{"formula": "Pd2RuPtGe4", "sg": "Pm", "xc": "optB88-vdW", "density of electronic states g(E) within roughly 0.2 eV on either side of the Fermi level [states/eV per atom]": 0.329}
{"formula": "W3MoSi8", "sg": "C2/m", "case": "at 8 GPa", "xc": "DFT (PBEsol)", "density of electronic states g(E) within roughly 0.4 eV on either side of the Fermi level [states/eV per atom]": 0.117}
{"formula": "Mn2PI", "sg": "R-3m, rhombohedral", "xc": "SevenNet-0 (machine-learned potential)", "remark": "not the ground state; doubtful: it relaxed to a cell whose proportions differ from the given one's by over 8%; without LO-TO splitting", "top zone-centre optical mode [1/cm]": 297}
{"formula": "1T-hafnium disulphide", "sg": "P-3m1, trigonal", "case": "+1% biaxial strain in the (0001) plane, other dimensions held", "xc": "GW (G0W0@PBE)", "theoretical minimum direct band gap [eV]": 2.899}
{"formula": "Rb2MnTe2", "sg": "Ibam, orthorhombic", "case": "-0.75% biaxial strain in the (001) plane", "xc": "DFT (PBEsol)", "unit cell dimension a [Å]": 7.493, "b [Å]": 14.42, "c-axis length [Å]": 7.015, "ρ_calc [g/cc]": 4.215, "mean nearest-neighbour distance [Å]": 3.083, "shortest Te–X distance (X in the first shell) [Å]": 2.717, "expt.": "Rb2MnTe2 (Ibam): a = 7.667, b = 14.571, c = 6.996 Å (diffraction, on the paper's own axes)"}
{"formula": "IrWO5", "sg": "Amm2", "case": "+1.6% biaxial strain in the (001) plane", "xc": "DFT (PBEsol)", "density of electronic states g(E) within roughly 0.2 eV on either side of the Fermi level [states/eV per atom]": 0.287, "E_strain [meV atom⁻¹]": 11.90, "average in-plane stress (tensile positive) [GPa]": 8.957}
{"formula": "CuAlO2", "sg": "P4mm", "xc": "DFT (PBE)", "ρ_calc [g/cc]": 4.629, "mean nearest-neighbour distance [Å]": 1.953, "unit cell dimension a [Å]": 3.642, "mean bond length between the Al site and its 4 nearest neighbours [Å]": 1.822, "expt.": "CuAlO2 (delafossite, R-3m): density 5.06 g/cm³"}
{"formula": "CdHgZnS3", "sg": "P3m1, trigonal", "xc": "PET-MAD-S 1.6 (machine-learned potential)", "E_form [eV atom⁻¹]": -0.66}
{"formula": "B2 MgAg", "sg": "Pm-3m, cubic", "case": "at 12 GPa", "xc": "r2SCAN+rVV10", "volume per atom [Å³/atom]": 15.7, "expt.": "MgAg (Pm-3m) at ambient pressure: volume 18.16 Å³/atom (diffraction)"}
{"formula": "B19 TiPd", "case": "+4.5% uniaxial strain along [010]", "xc": "DFT (LDA)", "volume per atom [Å³/atom]": 14.9, "expt.": "unstrained TiPd (Pm-3m): volume 16.08 Å³/atom (diffraction)"}
{"formula": "Bi3Ta3Te4Se2", "sg": "P3m1, trigonal", "xc": "DFT (PBE)", "density of electronic states g(E) within roughly 0.4 eV on either side of the Fermi level [states/eV per atom]": 0.343}
{"formula": "cubic zirconium dioxide", "sg": "Fm-3m, cubic", "xc": "PBE0@PBE", "theoretical minimum direct band gap [eV]": 6.479, "expt.": "ZrO2 (monoclinic, P21/c): smallest direct gap 5.3 eV (electron energy loss spectroscopy)"}
{"formula": "LiSr2CoN2", "sg": "P42/mnm, tetragonal", "case": "no spin", "xc": "DFT (PBE)", "E − E(FM start) [meV per Co atom]": 516.3}
{"formula": "In3Au5S4", "sg": "C2/m, monoclinic", "xc": "MACE-MPA-0 (machine-learned potential)", "remark": "doubtful: it relaxed to a cell whose proportions differ from the given one's by over 8%", "G_VRH [GPa]": 6.11, "isotropic Young's modulus in the Voigt–Reuss–Hill (VRH) scheme [GPa]": 17.07}
{"formula": "rock-salt CrN", "sg": "Fm-3m", "xc": "DFT (PBEsol)", "remark": "not the ground state", "elastic modulus C12 [GPa]": 85.32, "elastic modulus C44 [GPa]": 64.95, "largest single-site spin moment (m_max) [Bohr magnetons]": 1.834, "Poisson's ratio νH in the Hill approximation": 0.291, "longitudinal sound velocity vl (polycrystalline) [km s⁻¹]": 7.088, "transverse wave speed cT in a polycrystalline solid [km s⁻¹]": 3.847, "expt.": "ordered moment 2.4 μB (for Cr, in the orthorhombic phase below the Néel point, by neutron diffraction); CrN (Fm-3m): Poisson's ratio 0.22 (film)"}
{"formula": "MoSeTe", "case": "ultrathin sheet", "xc": "GLLB-SC", "theoretical E_gap [eV]": 1.64}
{"formula": "TaCrN2", "sg": "P4/mmm, tetragonal", "case": "+4.5% biaxial strain in the (001) plane", "xc": "hybrid DFT (HSE06)", "theoretical E_gap [eV]": 0.00}
{"formula": "IrNi3Ge2Si2", "sg": "Pm, monoclinic", "xc": "DFT (PBE)", "E_form [eV atom⁻¹]": -0.39}
{"formula": "ScAlN2", "sg": "P3m1, trigonal", "case": "at 20 GPa", "xc": "DFT (r2SCAN)", "ε(0)": 38.7}
{"formula": "Al3B3N5As", "sg": "P3m1", "xc": "revPBE", "theoretical E_gap [eV]": 0.00}
{"formula": "In7GaP4As4", "sg": "Pmm2", "xc": "DFT (PBE)", "unit cell dimension a [Å]": 8.499, "b [Å]": 8.516, "c-axis length [Å]": 6.020, "ρ_calc [g/cc]": 4.944, "mean nearest-neighbour distance [Å]": 2.559}
{"formula": "InGa3N4", "sg": "Cm, monoclinic", "xc": "DFT (PBEsol)", "unit cell dimension a [Å]": 12.06, "b [Å]": 3.266, "c-axis length [Å]": 5.678, "ρ_calc [g/cc]": 6.377, "mean nearest-neighbour distance [Å]": 1.968, "β (conventional cell) [°]": 117.8}
{"formula": "BiInSb2Te6", "sg": "R3m, rhombohedral", "case": "at 0.5 GPa", "xc": "PBE+D3(BJ)", "unit cell dimension a [Å]": 4.290, "c-axis length [Å]": 58.88, "ρ_calc [g/cc]": 7.076, "mean nearest-neighbour distance [Å]": 3.016, "shortest Bi–X distance (X in the first shell) [Å]": 3.048, "longest Bi–X distance (X = first-shell neighbor) [Å]": 3.240}
{"formula": "Pd2Ge", "sg": "P63/mmc", "xc": "MACE-MPA-0 (machine-learned potential)", "E_form [eV atom⁻¹]": -0.42}